{"formula": "tetragonal CaCrSe4", "sg": "I4_1/amd", "xc": "LDA", "density of states within about 0.4 eV of the Fermi level [states/eV per atom]": 0.394}
{"formula": "orthorhombic osmium diboride", "sg": "Pmmn", "case": "-1.2% (010) biaxial strain", "xc": "PBEsol", "longest distance from Os to its first shell of neighbours [Å]": 2.258, "strain normal to the (010) plane [%]": 0.804}
{"formula": "trigonal CaMg2Sb2", "sg": "P-3m1", "case": "-0.5% (0001) biaxial strain", "xc": "PBEsol", "computed band gap [eV]": 0.73}
{"formula": "rhombohedral KO3Br", "sg": "R3m", "case": "+2.4% (0001) biaxial strain", "xc": "PBEsol", "lowest optical phonon at the zone centre (negative if imaginary) [cm⁻¹]": 90.08}
{"formula": "cubic RuPtAgGa", "sg": "F-43m", "xc": "PET-OMAD-S (machine-learned potential)", "lowest optical phonon at the zone centre (negative if imaginary) [cm⁻¹]": 133.3}
{"formula": "B3 beryllium telluride", "xc": "LAK", "volume [Å³/atom]": 23.4}
{"formula": "wurtzite aluminum nitride", "sg": "P6_3mc", "xc": "PBEsol0", "computed smallest direct gap [eV]": 6.219, "experiment": "band gap 6.2 eV (wurtzite, 300 K, direct)"}
{"formula": "body-centered cubic niobium metal", "xc": "LDA", "bulk modulus [GPa]": 190, "experiment": "bulk modulus 173.03 GPa (single crystal, from measured elastic constants)"}
{"formula": "Au", "sg": "Fm-3m", "case": "at 3 GPa", "xc": "PBE+SOC", "computed band gap [eV]": 0.00, "experiment": "Au (Fm-3m) at ambient pressure: band gap 0 eV (a metal, no gap)"}
{"formula": "MgZn2SSe2", "sg": "I-4m2", "xc": "PBE", "elastic Debye temperature [K]": 278.7}
{"formula": "trigonal La2O2Se (lanthanum oxyselenide)", "sg": "P-3m1", "case": "+2.25% axial strain in the [0001] direction", "xc": "PBEsol", "mean transverse strain [%]": -0.624}
{"formula": "hexagonal WVC2", "sg": "P-6m2", "xc": "PBEsol", "transverse speed of sound in a polycrystal [km/s]": 3.268, "elastic Debye temperature [K]": 488.7}
{"formula": "tetragonal RbAgBr2", "sg": "P4/mmm", "xc": "LDA", "remark": "doubtful: it includes the strain energy of another functional's geometry", "energy of mixing from RbBr and AgBr in the Fm-3m structure [meV/atom]": 178.7}
{"formula": "zincblende boron arsenide", "case": "-1.2% (111) biaxial strain", "xc": "PET-OMAD-S (machine-learned potential)", "mean lattice thermal conductivity at 300 K [W/(m K)]": 654.1, "lattice thermal conductivity across the c axis at 300 K [W/(m K)]": 663.9, "lattice thermal conductivity along the c axis at 300 K [W/(m K)]": 634.5, "mean lattice thermal conductivity at 300 K with a single isotope of each element [W/(m K)]": 700.6, "experiment": "unstrained BAs (zincblende, F-43m): thermal conductivity 1180 W/(m K) (single crystal, 298 K, isotopically pure 11B, highest of many spots, time-domain thermoreflectance), thermal conductivity 1260 W/(m K) (single crystal, 298 K, isotopically pure 10B, highest of many spots, time-domain thermoreflectance), thermal conductivity 1200 W/(m K) (single crystal, two-step CVT growth)"}
{"formula": "hexagonal ScAuGe", "sg": "P6_3mc", "case": "-0.5% (0001) biaxial strain", "xc": "PBE", "volume [Å³/atom]": 18.9, "experiment": "unstrained ScAuGe (P63mc): volume 18.34 Å³/atom (diffraction)"}
{"formula": "trigonal ordered W0.5Mo0.5N", "sg": "P3m1", "xc": "PET-OMat-S (machine-learned potential)", "remark": "without LO-TO splitting", "highest zone-center phonon frequency [cm-1]": 670}
{"formula": "trigonal YAlN2", "sg": "P3m1", "xc": "PBEsol", "formation energy [eV/atom]": -1.32}
{"formula": "L10 CuPd", "xc": "PET-OMAD-S (machine-learned potential)", "volume [Å³/atom]": 13.0, "experiment": "CuPd (Pm-3m): volume 13.34 Å³/atom (diffraction)"}
{"formula": "rhombohedral NaNCO", "sg": "R3m", "xc": "PBEsol", "formation energy [eV/atom]": -0.96, "experiment": "formation enthalpy -405 kJ/mol (298.15 K, critically evaluated thermochemical data)"}
{"formula": "trigonal InGa2N3", "sg": "P3m1", "xc": "PBEsol", "remark": "without LO-TO splitting", "highest zone-center phonon frequency [cm-1]": 693}
{"formula": "cubic YPtP", "sg": "F-43m", "xc": "PBEsol", "shear modulus (Hill average) [GPa]": 21.27, "Young's modulus (Hill average) [GPa]": 60.28, "elastic constant C11 [GPa]": 167.7, "elastic constant C12 [GPa]": 97.77, "elastic constant C44 [GPa]": 15.06, "Poisson's ratio (Hill average)": 0.417}
{"formula": "rocksalt strontium selenide", "sg": "Fm-3m", "case": "-0.8% axial strain in the [110] direction", "xc": "PBE0@PBE", "computed smallest direct gap [eV]": 4.380, "experiment": "unstrained SrSe (NaCl type, Fm-3m): smallest direct gap 4.47 eV (single crystal, 2 K, direct gap at X point)"}
{"formula": "lime (calcia)", "case": "8 GPa", "xc": "PBEsol", "mean electron effective mass [m_e]": 0.53, "experiment": "CaO (phase not stated) at ambient pressure: electron mass 0.5 m_e (700 K, Hall mobility)"}
{"formula": "spinel ZnGa2O4", "sg": "Fd-3m", "xc": "PBEsol", "lowest optical phonon at the zone centre (negative if imaginary) [cm⁻¹]": 127.1, "mean lattice thermal conductivity at 300 K [W/(m K)]": 22.36, "mean lattice thermal conductivity at 300 K with a single isotope of each element [W/(m K)]": 22.71, "experiment": "thermal conductivity 19.46 W/(m K) (polycrystal, 295 K)"}